{"formula": "Y-Co-Ag compound YCo₂Ag", "sg": "P4/mmm, no. 123", "xc": "HSE06", "near-Fermi-level density of states (DOS, window half-width ≈ 0.2 eV) [states/eV per atom]": 0.398, "spin polarization ratio near the Fermi energy [%]": -47.58, "highest spin moment of any atom [Bohr magnetons]": 1.610}
{"formula": "TiV3In2C2", "sg": "P3m1", "xc": "MS2", "near-Fermi-level density of states (DOS, window half-width ≈ 0.2 eV) [states/eV per atom]": 0.615}
{"formula": "Co₂B (cobalt boride)", "sg": "I4/mcm, no. 140", "case": "+1.6% biaxial strain in the (001) plane, other dimensions held", "xc": "AM05+SOC", "near-Fermi-level density of states (DOS, window half-width ≈ 0.2 eV) [states/eV per atom]": 1.148, "highest spin moment of any atom [Bohr magnetons]": 1.050, "maximum absolute local orbital moment [Bohr magnetons]": 0.040, "measured": "unstrained Co2B (I4/mcm): ordered moment = 0.81 μB (single crystal, for Co, magnetometry)"}
{"formula": "Pt-Au compound PtAu₅", "sg": "Cmmm, no. 65", "xc": "HISS", "near-Fermi-level density of states (DOS, window half-width ≈ 0.2 eV) [states/eV per atom]": 0.212}
{"formula": "Sc-Ir compound ScIr₃", "sg": "Pm-3m, no. 221", "case": "on the lattice of TiIr3", "xc": "HSE06", "near-Fermi-level density of states (DOS, window half-width ≈ 0.2 eV) [states/eV per atom]": 0.757, "mean magnitude of the group velocity on the Fermi surface [10⁵ m/s]": 4.818}
{"formula": "Hf-Pt-Cu compound Hf₄PtCu", "sg": "P4/mmm, no. 123", "xc": "LAK", "near-Fermi-level density of states (DOS, window half-width ≈ 0.2 eV) [states/eV per atom]": 0.587}
{"formula": "Mn3Cu", "sg": "Pm-3m", "case": "on the lattice of Mn3Pt", "xc": "rMS-RPBEl", "near-Fermi-level density of states (DOS, window half-width ≈ 0.2 eV) [states/eV per atom]": 1.045, "mean magnitude of the group velocity on the Fermi surface [10⁵ m/s]": 2.811, "spin polarization ratio near the Fermi energy [%]": -15.96, "highest spin moment of any atom [Bohr magnetons]": 2.567}
{"formula": "NiAs-type TiS", "case": "-2.4% biaxial strain in the (10-10) plane", "xc": "r²SCAN+rVV10", "remark": "doubtful: the average over energy may be far from the value at the Fermi level itself, and can even change the other way", "near-Fermi-level density of states (DOS, window half-width ≈ 0.2 eV) [states/eV per atom]": 0.580}
{"formula": "Au₂CrO₂ (gold chromium oxide)", "sg": "P-3m1, no. 164", "xc": "HISS", "remark": "doubtful", "near-Fermi-level density of states (DOS, window half-width ≈ 0.2 eV) [states/eV per atom]": 0.154}
{"formula": "Ti-Ta-In compound Ti₃TaIn₂", "sg": "P4/mmm, no. 123", "case": "at 10 GPa", "xc": "HISS+SOC", "near-Fermi-level density of states (DOS, window half-width ≈ 0.2 eV) [states/eV per atom]": 0.337}
{"formula": "ordered TiS₁.₅Te₀.₅", "sg": "P3m1, no. 156", "xc": "TPSS", "near-Fermi-level density of states (DOS, window half-width ≈ 0.2 eV) [states/eV per atom]": 0.357}
{"formula": "D019 GaFe₃", "case": "+1.6% biaxial strain in the (10-10) plane, other dimensions held", "xc": "r²SCAN", "near-Fermi-level density of states (DOS, window half-width ≈ 0.2 eV) [states/eV per atom]": 0.526, "spin polarization ratio near the Fermi energy [%]": -29.95, "highest spin moment of any atom [Bohr magnetons]": 2.755, "strain energy [meV atom⁻¹]": 1.165, "mean in-plane stress (negative in compression) [GPa]": 2.243, "measured": "unstrained GaFe3 (Fm-3m): ordered moment = 1.7 μB (for Fe)"}
{"formula": "Li2ZnAsS4", "sg": "I-42m", "xc": "WC", "remark": "doubtful: the average over energy may be far from the value at the Fermi level itself, and can even change the other way", "near-Fermi-level density of states (DOS, window half-width ≈ 0.2 eV) [states/eV per atom]": 0.374}
{"formula": "Zr₂LiS₄ (zirconium lithium sulfide)", "sg": "P2/m, no. 10", "xc": "PBEsol", "near-Fermi-level density of states (DOS, window half-width ≈ 0.2 eV) [states/eV per atom]": 0.322}
{"formula": "Mn2Fe2PdNi", "sg": "P2/m", "xc": "LDA", "near-Fermi-level density of states (DOS, window half-width ≈ 0.2 eV) [states/eV per atom]": 1.266, "spin polarization ratio near the Fermi energy [%]": 1.23, "highest spin moment of any atom [Bohr magnetons]": 0.137}
{"formula": "Sc-Rh-Ga compound ScRhGa₅", "sg": "P4/mmm, no. 123", "xc": "r²SCAN", "near-Fermi-level density of states (DOS, window half-width ≈ 0.2 eV) [states/eV per atom]": 0.269}